Calculated properties

[r2SCAN] copper antimonide (Cu2Sb) in P4/nmm: atomic volume = 16.1 Å³/atom [measured: volume = 16.28 Å³/atom (diffraction)]
[r2SCAN] vanadium silicide (V5Si3) in I4/mcm: atomic volume = 12.9 Å³/atom [measured: volume = 13.21 Å³/atom (diffraction)]
[BEEF-vdW] YGG (Y3Ga5O12): atomic volume = 12.1 Å³/atom [measured: volume = 11.55 Å³/atom (diffraction)]
[vdW-DF2] inverse spinel MgIn2S4 in Imma: atomic volume = 24.2 Å³/atom [measured: MgIn2S4 (Fd-3m): volume = 21.80 Å³/atom (diffraction)]
[HSE06+D3] europium fluoride (EuF2) in Fm-3m: atomic volume = 16.3 Å³/atom [measured: volume = 16.23 Å³/atom (diffraction)]
[rev-vdW-DF2] europium iridium silicide (EuIr2Si2) in I4/mmm: atomic volume = 17.0 Å³/atom [measured: volume = 16.78 Å³/atom (diffraction)]
[r²SCAN+rVV10] MoBr3 in Pmmn: atomic volume = 28.7 Å³/atom [measured: volume = 28.70 Å³/atom (298 K, diffraction)]
[B3LYP] ytterbium phosphide (YbP) in Fm-3m: atomic volume = 22.5 Å³/atom [measured: volume = 21.39 Å³/atom (diffraction)]
[vdW-DF-cx] cesium osmium oxide (CsOs2O6) in Fd-3m: atomic volume = 14.6 Å³/atom
[r²SCANh] scandium fluoride (ScF3) in Pm-3m: atomic volume = 16.3 Å³/atom [measured: volume = 16.15 Å³/atom (300 K, diffraction)]
[r²SCAN+rVV10] Sr2CdGe2OS6 in P-421m: atomic volume = 23.9 Å³/atom
[PBE] bcc V: atomic volume = 13.4 Å³/atom [measured: volume = 13.83 Å³/atom (298 K, diffraction)]
[HSE06] Sc5Pb3 in P63/mcm: atomic volume = 24.2 Å³/atom [measured: volume = 23.90 Å³/atom (diffraction)]
[BLYP] paratellurite (TeO2): atomic volume = 17.3 Å³/atom [measured: volume = 14.66 Å³/atom (diffraction)]
[revPBE] potassium tantalum oxide (KTaO3) in Pm-3m: atomic volume = 13.3 Å³/atom [measured: volume = 12.69 Å³/atom (298 K, diffraction)]
[PET-OMATPES (a learned potential that was trained on r²SCAN), at its own relaxed structure and not DFT's] nickel phosphide (Ni3P) in I-4: atomic volume = 10.6 Å³/atom [measured: volume = 10.98 Å³/atom (diffraction)]